Simulation summary

## TbPd2Sn (Fm-3m)
r2SCAN results
net magnetization: 1.52 Bohr magnetons per atom

## MgMnSi (#129)
PBEsol+SOC results
net magnetization: 0.57 Bohr magnetons per atom

## Fe2Al (#141), (1 1 0) surface plane, thickness t = 3.8 Å
HSE06 results
net magnetization: 1.94 Bohr magnetons per atom

## Ti4Mn3Pd (#123)
PBEsol results
net magnetization: 0.06 Bohr magnetons per atom

## MnAg3Se4 (#121), (1 0 0) surface plane, thickness t = 5.8 Å
HSE06 results
net magnetization: 0.25 Bohr magnetons per atom

## AcCuTeO6 (P312), (11-20) surface, 10.4 Å film
r2SCAN results
net magnetization: 0.11 Bohr magnetons per atom

## HfCrRuAl (F-43m), (110) surface, 15.4 Å film
mBEEF results
net magnetization: 0.77 Bohr magnetons per atom

## Cs2MnF2Cl4 (I4/mmm), (100) surface, 6.9 Å film
HSE06 results
net magnetization: 0.33 Bohr magnetons per atom

## Co2FeNi6 (#2)
PBEsol results
net magnetization: 1.08 Bohr magnetons per atom

## Cs2CuMnCl6 (I4/mmm), (100) surface, 7.2 Å film
HSE06 results
net magnetization: 0.40 Bohr magnetons per atom

## MnIr3Al2 (#164), (10-10) surface plane, thickness t = 14.7 Å
LDA results
net magnetization: 0.62 Bohr magnetons per atom

## TaCo4Ga3 (#139), (1 0 0) surface plane, thickness t = 8.2 Å
PBEsol results
net magnetization: 0.00 Bohr magnetons per atom

## ErH3O3 (P63/m)
PBEsol results
remark: not the ground state
net magnetization: 0.43 Bohr magnetons per atom

## FeCo3Pd2 (#156), (11-20) surface plane, thickness t = 5.2 Å
HSEsol results
net magnetization: 1.65 Bohr magnetons per atom

## UCu2Si2 (#139), (1 0 0) surface plane, thickness t = 3.9 Å
r2SCAN results
remark: doubtful: the cell isn't fully relaxed
net magnetization: 0.61 Bohr magnetons per atom

## PtNiO2 (#166)
r2SCAN results
remark: not the ground state
net magnetization: 0.27 Bohr magnetons per atom

## Mg13Mn (#12)
PBEsol results
remark: not the ground state
net magnetization: 0.21 Bohr magnetons per atom

## Pd2NiAu (#166), (10-10) surface plane, thickness t = 4.8 Å
PBEsol results
net magnetization: 0.36 Bohr magnetons per atom

## CePdIn4 (Cmcm)
HSE06 results
net magnetization: 0.17 Bohr magnetons per atom

## Heusler Ni2MnIn, (1 1 0) surface plane, thickness t = 6.3 Å
AM05 results
net magnetization: 1.07 Bohr magnetons per atom

## CoPt4Ni (#123), (1 1 0) surface plane, thickness t = 7.7 Å
HSE06 results
remark: doubtful: the cells may be in different spin or electronic states, so their differences needn't come from the stated change
net magnetization: 0.81 Bohr magnetons per atom

## Co3NiCu3 (#44)
r2SCAN results
net magnetization: 0.87 Bohr magnetons per atom

## NbCo3NiAg (R3m)
PBEsol results
net magnetization: 0.38 Bohr magnetons per atom

## Rb2NiBi2 (#63)
r2SCAN results
net magnetization: 0.01 Bohr magnetons per atom

## Fe5Ag4Ni (#47)
GAM results
net magnetization: 1.54 Bohr magnetons per atom

## Cr2Fe (#69)
PBEsol results
net magnetization: 0.61 Bohr magnetons per atom

## MnFe2PtNi2 (P4mm), (110) surface, 3.7 Å film
HSE06 results
remark: not the ground state; doubtful: the cells may be in different spin or electronic states, so their differences needn't come from the stated change
net magnetization: 2.15 Bohr magnetons per atom

## HfTi3Mn3Ir (Pmmm)
HISS results
remark: doubtful: the cells may be in different spin or electronic states, so their differences needn't come from the stated change
net magnetization: 0.21 Bohr magnetons per atom

## NdRh2B2C (#139), (1 0 0) surface plane, thickness t = 5.7 Å
PBEsol results
net magnetization: 0.53 Bohr magnetons per atom

## Sr3Co2O4Cl2 (#139)
PBEsol results
net magnetization: 0.39 Bohr magnetons per atom

## Co4Ni (#12), (1 0 0) surface plane, thickness t = 10.6 Å
vdW-DF2 results
net magnetization: 1.46 Bohr magnetons per atom

## cubic BaRuO3
optB88-vdW results
net magnetization: 0.28 Bohr magnetons per atom
experimental value: saturation moment per atom 0.16 μB (3C cubic perovskite)